First-principles data

Within DD-RSH-CAM, CaHfN₂ (P4/nmm) is found to have a theoretical band gap of 3.1 eV.

RbCoBiCl6 (P312) (spins ferromagnetic) was studied in r2SCAN (remark: doubtful: the cells may be in different spin or electronic states, so their differences needn't come from the stated change), where its theoretical band gap equals 0.0 eV.

hcp Ni (under uniaxial strain of +3% in the [0001] direction) was studied in LDA, where its theoretical band gap equals 0.0 eV. When unstrained Ni (Fm-3m) is measured, the band gap is 0 eV (a metal, no gap).

AuSbAs (P2₁3) (at 2 GPa) was studied in HSE06, where its theoretical band gap equals 0.0 eV.

Sb (P6₃/mmc) was studied in HSE06 (remark: doubtful: it relaxed to a cell whose proportions differ from the given one's by over 8%), where its theoretical band gap equals 0.0 eV. As measured, Sb (amorphous) has a band gap of 0.1 eV.

Ti₂GaC MAX phase (under uniaxial strain of +2.4% in the [0001] direction) was studied in MS-PBEl, where its theoretical band gap equals 0.0 eV.

Ga₄Al₄Se₇S (P3m1) (at 4.5 GPa) was studied in HSE06+D3, where its theoretical band gap equals 1.4 eV.

W5Ta (P4/mmm) (-2% biaxial strain in the (001) plane) was studied in r2SCAN, where its theoretical band gap equals 0.0 eV.

MgCdHg₂S₄ (P3m1) was studied in HSE06, where its theoretical band gap equals 1.1 eV.

Within HSE06+D3, C₁₂H₄N₂Se₂ (P1̄) is found to have a theoretical band gap of 1.3 eV.

RbIrS₂ (P3̄m1) was studied in HSE06, where its theoretical band gap equals 2.4 eV.

Pt₆AgAu (P4/mmm) was studied in LDA, where its theoretical band gap equals 0.0 eV.

HgCd₂S₂Se (I4mm) was studied in r2SCAN, where its theoretical band gap equals 0.0 eV.

Within PBEsol, Pb₂SnTi₃O₉ (P4/mmm) (at 6 GPa) is found to have a theoretical band gap of 1.2 eV.

Tl₂CdSiS₄ (I4̄2m) was studied in GLLB-SC, where its theoretical band gap equals 2.3 eV.

Within TASK, SrCa₂WN₄ (Pmn2₁) is found to have a theoretical band gap of 3.9 eV.

Mg₃Cu₂Hg₂P₄ (P3̄m1) was studied in r2SCAN, where its theoretical band gap equals 0.0 eV.

Within PBE0-1/3, Ti₂RuNiBi₂ (I4̄2d) is found to have a theoretical band gap of 1.6 eV.

Sr3Pb2O7 (I4/mmm) was studied in optB86b-vdW, where its theoretical band gap equals 0.5 eV.

NbMoS₄ (R3m) ([112̄0], [11̄00] shear strain component = +3%) was studied in HSE06+D3(BJ), where its theoretical band gap equals 0.0 eV.

Lu₂AlNbO₇ (Cm) (-0.8% (001) biaxial strain) was studied in r2SCAN, where its theoretical band gap equals 4.5 eV.

Within HSE06+D3(BJ), CuAlTe₂ (Pm) is found to have a theoretical band gap of 1.3 eV. When CuAlTe2 (I-42d) is measured, the band gap is 2.06 eV.

Within HSE06, In₃Ga₃P₂As₄ (P3m1) (+0.8% (112̄0) biaxial strain) is found to have a theoretical band gap of 0.7 eV.

Within PBEsol, LiSn₂Cl₅ (P1) (+3% biaxial strain parallel to (001), zero out-of-plane strain) is found to have a theoretical band gap of 2.5 eV.

Within r2SCAN, Ni₃HgAl₂ (P4/mmm) (constrained to the Ni₃ZnAl₂ lattice) is found to have a theoretical band gap of 0.0 eV.

CsScMnCl₆ (P312) (constrained to the CsScMnBr₆ lattice) was studied in HSE06, where its theoretical band gap equals 4.7 eV.

Within HSE06, Zr2GaB (R-3m) is found to have a theoretical band gap of 0.0 eV.

Within r2SCAN, a 2D form of Mo₂S₂SeTe is found to have a theoretical band gap of 1.4 eV.

Within HSE06, Co₃PtSe₄S₄ (C2/m) (constrained to the Co₃NiSe₄S₄ lattice) is found to have a theoretical band gap of 0.0 eV.

LaPtAl (C2/m) (on the lattice of LaNiAl) was studied in OFR2, where its theoretical band gap equals 0.0 eV.

YFe₂C₂ (I4/mmm) was studied in PBEsol, where its theoretical band gap equals 0.0 eV.

KU₂S₆ (Immm) was studied in HISS, where its theoretical band gap equals 0.0 eV.